First-principles data

## scheelite-type MoSrO4
r2SCAN+U results
V/N: 14.6 Å³/atom
expt.: volume 14.64 Å³/atom (298 K, diffraction)

## AlN in F-43m
DFT (r2SCAN) results
density ρ: 3.26 g/cm³
decomposition energy (negative if stable): 24 meV atom⁻¹
cohesive energy per atom: 5.80 eV atom⁻¹
expt.: AlN (phase not stated): density 3.26 g/cm³ (298 K, hexagonal); AlN (wurtzite, P63mc): cohesive energy 5.83 eV per atom